First-principles data

KCu₃S₂ (potassium copper sulfide) (C2/m) by GGA-PBE => volume 18.3 Å³/atom [lab value: volume 18.23 Å³/atom (diffraction)]
zincblende AlP by HSE06+D3 => volume 19.9 Å³/atom
RbAuCl4 (C2/c) by revTPSS => volume 32.1 Å³/atom [lab value: volume 29.33 Å³/atom (diffraction)]
Ho-Rh compound HoRh (Pm3̄m) by GGA-PBE => volume 19.8 Å³/atom [lab value: volume 19.26 Å³/atom (diffraction)]
C-type La₂O₃ by vdW-DF2 => volume 19.6 Å³/atom [lab value: volume 18.62 Å³/atom (diffraction)]
Yb-Cd compound YbCd₆ (I23) by GGA-PBE => volume 23.5 Å³/atom [lab value: volume 22.76 Å³/atom (diffraction)]
hcp Sc (P6₃/mmc) by r2SCAN+D4 => volume 24.7 Å³/atom [lab value: volume 25.00 Å³/atom (diffraction)]
Ta₅Ge₃ (tantalum germanide) (I4/mcm) by r2SCAN0 => volume 16.3 Å³/atom